Pd₅InP (P4/mmm) | HSE06 | calculated VBM–CBM gap 0.00 eV
MnNiSi (P6̄2m) | r2SCAN | magnetization M 1.09 μ_B/atom [experiment: MnNiSi (Pnma): net moment = 0.873 μB/atom]
W₃MoTe₆Se₂ (P6̄m2) | HSE06 | calculated VBM–CBM gap 0.33 eV
La₁₄Co₃Au₆ (P3m1) | r2SCAN | ⟨q_Bader⟩(La) 1.16 e | ⟨q_Bader⟩(Co) -1.61 e | ⟨q_Bader⟩(Au) -1.90 e
Mn2TeI8 (C2/m) | r²SCAN+U+rVV10 | ΔEf -0.44 eV atom⁻¹
YSc2Ni4Ge4 (Immm) | r2SCAN | reflectance (λ = 450 nm) 49 % | reflectance (λ = 550 nm) 48 % | reflectance (λ = 633 nm) 50 % | reflectance (λ = 650 nm) 50 %
Li₈CoO₆ (P6₃cm) | r²SCAN+U | n(Co 3d) per atom summed over filled states 6.7 | centroid of the occupied Co 3d PDOS (E_VBM = 0) -5.47 eV | n(O 2p) per atom summed over filled states 5.3 | centroid of the occupied O 2p PDOS (E_VBM = 0) -1.78 eV
Cs2Ce2MgSe6 (C2/m) | HSE06 | calculated VBM–CBM gap 2.03 eV